Calculated properties

Pb2Cs2Cl3Br3 in Pmm2, No. 25; PET-MAD-S 1.6+D3(BJ) (machine-learned potential) (remark: without LO-TO splitting); highest Γ-point phonon frequency 233 cm⁻¹
Zr3Hf2S10, 2D sheet, strained +1.2% along both in-plane axes; PBE (remark: without LO-TO splitting); highest Γ-point phonon frequency 321 cm⁻¹
InAlSb2 in Pmn21, -0.75% biaxial strain in the (100) plane; PBEsol (remark: without LO-TO splitting); highest Γ-point phonon frequency 310 cm⁻¹
yttrium oxide in R-3c, No. 167, (0001) biaxial strain, ε = -1.5%; PBE (remark: without LO-TO splitting); highest Γ-point phonon frequency 583 cm⁻¹; vs experimental value: unstrained Y2O3 (Ia-3): highest zone-centre phonon 592 cm⁻¹ (powder, Raman)
Sn2Au3Pd3 in Amm2, No. 38; PET-OMat-S (machine-learned potential) (remark: without LO-TO splitting); highest Γ-point phonon frequency 157 cm⁻¹
CuPt-type GaInP2, at 3 GPa; PBEsol (remark: without LO-TO splitting); highest Γ-point phonon frequency 370 cm⁻¹; vs experimental value: GaInP2 (alloy, F-43m) at ambient pressure: highest zone-centre phonon 372 cm⁻¹ (infrared transmission)
Ga3InN3Sb in Pmm2, No. 25; PET-OMat-S (machine-learned potential) (remark: without LO-TO splitting); highest Γ-point phonon frequency 585 cm⁻¹
AsTe2I in Pmma, No. 51; PET-MAD-S 1.6 (machine-learned potential) (remark: without LO-TO splitting); highest Γ-point phonon frequency 192 cm⁻¹
NiFe4Mn3 in C2/m, No. 12; SevenNet-0 (machine-learned potential) (remark: doubtful: it relaxed to a cell whose proportions differ from the given one's by over 8%; without LO-TO splitting); highest Γ-point phonon frequency 249 cm⁻¹
zinc-blende indium antimonide, (111) biaxial strain, ε = +1%; PBE (remark: without LO-TO splitting); highest Γ-point phonon frequency 164 cm⁻¹; vs experimental value: unstrained InSb (zincblende, F-43m): highest zone-centre phonon 179.6 cm⁻¹ (300 K, polarized micro-Raman)
cubic perovskite potassium tantalate, (111) biaxial strain, ε = +0.8%; MACE-MPA-0 (machine-learned potential) (remark: without LO-TO splitting); highest Γ-point phonon frequency 479 cm⁻¹; vs experimental value: unstrained KTaO3 (Pm-3m): highest zone-centre phonon 546 cm⁻¹ (single crystal, 300 K, hyper-Raman scattering)
AlSb in F-43m, at 4.5 GPa; PBEsol (remark: without LO-TO splitting); highest Γ-point phonon frequency 338 cm⁻¹; vs experimental value: AlSb (F-43m) at ambient pressure: highest zone-centre phonon 319 cm⁻¹ (infrared reststrahlen reflectivity)
SiGe in Pmm2; PBE (remark: without LO-TO splitting); highest Γ-point phonon frequency 458 cm⁻¹; vs experimental value: Si0.5Ge0.5 (diamond-type random alloy, Fd-3m): highest zone-centre phonon 490 cm⁻¹ (film, 300 K, Raman scattering)
MoTaN2 in Pmm2, No. 25; PBE (remark: without LO-TO splitting); highest Γ-point phonon frequency 600 cm⁻¹
GeSi3O8 in Cmmm, No. 65, (010) biaxial strain, ε = +3%; PBE (remark: without LO-TO splitting); highest Γ-point phonon frequency 843 cm⁻¹
ZnCdTe2 in P-4m2, +3.6% biaxial strain in the (001) plane, other dimensions held; r2SCAN (remark: without LO-TO splitting); highest Γ-point phonon frequency 152 cm⁻¹